Formula & Space group & System & Method & Remark & Result & measured \\
\hline
hexagonal CoMnGe & - & - & WC & - & density of states within about 0.2 eV of the Fermi level 0.831 states/eV per atom; spin polarisation near the Fermi level -28.31 %; largest spin moment on one atom 2.879 μB & ordered moment 2.4 μB (hexagonal Ni2In-type, for Mn, NMR) \\
B4NPAs2 & P-4m2 & - & WC & doubtful: it includes the strain energy of another functional's geometry & formation energy -0.03 eV/atom & - \\
Sc2Te2Se & Cc & +4.5% shear strain between [010] and [001] & GLLB-SC & - & calculated smallest direct gap 1.415 eV & - \\
BeTe & P42/mnm, tetragonal & at 4 GPa & GLLB-SC & - & calculated band gap 2.88 eV & BeTe (F-43m) at ambient pressure: band gap 2.8 eV (indirect) \\